CdZnSe₂ (P3m1)
functional: DFT-PBEsol
lattice parameter a: 4.126 Å
cell length c: 6.838 Å
mass per unit volume: 5.530 g/cm3
nearest-neighbor distance averaged over all atoms: 2.492 Å
minimum nearest-neighbour distance: 2.439 Å

Ca₄BiSbO (Cmcm)
functional: DFT (LDA)
volume: 24.5 Å^3/atom

InGaAl₂Sb₄ (Pm), mercury substituting for aluminum (HgAl) (site 1 of 2), 1-in-8 replacement
functional: TPSS
remark: doubtful: it includes the strain energy of another functional's geometry
ΔE_sub: 0.84 eV

Li₃Ag (Fm3̄m)
functional: PBE+D4
remark: doubtful: it includes the strain energy of another functional's geometry
enthalpy of formation: -0.10 eV per atom

Mo₃WS₈ (Imm2), neutral sulfur vacancy (VS) (site 2 of 4), 24-atom cell, chemical potentials of the pure elements
functional: optB88-vdW
remark: doubtful: it includes the strain energy of another functional's geometry
E_f: 3.19 eV

GaAlNP (R3m)
functional: PET-MAD-S 1.6 (machine-learned potential)
elastic stiffness c44: 55.28 GPa

NiAs-type VP (P63/mmc)
functional: WC
DOS within ~0.2 eV of EF: 0.607 states/eV per atom
average Fermi velocity: 2.447 10⁵ m/s

wurtzite ZnO (P63mc), (10-10) surface, 5.7 Å film
functional: DFT-PBEsol
ionization energy: 5.91 eV
measured: ionisation energy 7.82 eV ((10-10) face)

ZrTiCo2Sb2 (P-4m2)
functional: PET-OMat-S (machine-learned potential)
volume: 18.0 Å^3/atom

MgZnSSe (R3m), (112̄0) facet, film thickness 4.0 Å
functional: DFT-PBEsol
CBM depth below vacuum: 3.37 eV

alpha-Si₃N₄
functional: DFT-r2SCAN
remark: doubtful: it includes the strain energy of another functional's geometry
enthalpy of formation: -1.28 eV per atom
measured: formation enthalpy -850.9 kJ/mol, or -1.26 eV/atom (α)

A-type La₂O₃
functional: DFT-PBE
enthalpy of formation: -3.41 eV per atom
measured: formation enthalpy -1793.7 kJ/mol (A-type hexagonal)

PdPtSi₂ (P2₁/m), silver substituting for platinum (AgPt), dopant: Ag, 25%
functional: DFT-r2SCAN
DOS within ~0.4 eV of EF: 0.269 states/eV per atom

HfZr3Ga2 (Fmm2)
functional: DFT-r2SCAN
volume: 20.1 Å^3/atom

IrRh₂Al₃ (P3̄m1)
functional: MACE-MPA-0 (machine-learned potential)
enthalpy of formation: -1.06 eV per atom

Ga2AlN3 (P3m1), (11-20) surface, 6.3 Å film
functional: DFT (LDA)
remark: doubtful: it includes the strain energy of another functional's geometry
γ_surf: 2.35 J/m^2